DFT results

With MACE-MPA-0 (machine-learned potential), we obtain for AlFe2Co3 (P-3m1) a V/N of 12 Å³/atom. In the lab, CrN (Fm-3m) shows a volume of 8.92 Å³/atom (diffraction). Calculations on CrN (P-6m2) with GGA-PBE yield a V/N of 8 Å³/atom. With GGA-PBEsol, we obtain for Al4SbP3 (P-43m) a V/N of 22 Å³/atom. Calculations on AlIn5P6 (P31m) with GGA-PBE yield a V/N of 25 Å³/atom. With PET-MAD-S 1.6+D3(BJ) (machine-learned potential), we obtain for In2GaAl2Sb5 (Imm2) a V/N of 31 Å³/atom. Calculations on ZrTi (C2/m) with GGA-PBE yield a V/N of 20 Å³/atom. Calculations on TiGeO4 (Cmmm) with r2SCAN+rVV10 yield a V/N of 10 Å³/atom. Calculations on MgZnO2 (P3m1) with rigid-ion Morse (force field) yield a V/N of 12 Å³/atom. In experiments on InN (P63mc), the volume is 15.39 Å³/atom (diffraction). Calculations on B1 indium(III) nitride with GGA-PBEsol yield a V/N of 13 Å³/atom. In experiments on NaCl (Fm-3m), the volume is 21.99 Å³/atom (293 K, diffraction). With TPSS, we obtain for rock-salt NaCl (Fm-3m) a V/N of 23 Å³/atom. Experimentally, V2O3 (R-3c) has a volume of 9.88 Å³/atom (diffraction). With GGA-PBE, we obtain for corundum-type vanadium trioxide a V/N of 10 Å³/atom. With MACE-MPA-0 (machine-learned potential), we obtain for LiAg2Au (Fmmm) a V/N of 17 Å³/atom. In experiments on Ge2N2O (Cmc21), the volume is 13.68 Å³/atom (diffraction). Calculations on Ge2N2O (Imm2) with MACE-MPA-0 (machine-learned potential) yield a V/N of 14 Å³/atom. Calculations on BaSrZrO4 (Cmcm) with r²SCAN yield a V/N of 16 Å³/atom. With SevenNet-0 (machine-learned potential), we obtain for TiReSi (P-62m) a V/N of 14 Å³/atom. With r2SCAN+D3(BJ), we obtain for HfTaTe4 (P2/m) a V/N of 29 Å³/atom. With PET-OMat-S (machine-learned potential), we obtain for Mn2SSe (P3m1) (remark: not the ground state) a V/N of 24 Å³/atom. Calculations on In8SeS5 (P2/m) with r2SCAN+D4 yield a V/N of 26 Å³/atom. With GGA-PBEsol, we obtain for SrMgHf2O6 (I-42m) a V/N of 13 Å³/atom. Calculations on TiAlO3 (R3c) with GGA-PBEsol yield a V/N of 9 Å³/atom. Calculations on ZnCdIn2Al2O8 (Imm2) with MACE-MPA-0 (machine-learned potential) yield a V/N of 12 Å³/atom. With GGA-PBE, we obtain for Ni2MnFe (P4/mmm) a V/N of 12 Å³/atom. In the lab, Pd (Fm-3m) shows a volume of 14.71 Å³/atom (diffraction). With LAK, we obtain for palladium a V/N of 16 Å³/atom. When In (I4/mmm) is measured, the volume is 25.49 Å³/atom (diffraction). With r2SCAN+D4, we obtain for In (Im-3m) a V/N of 26 Å³/atom.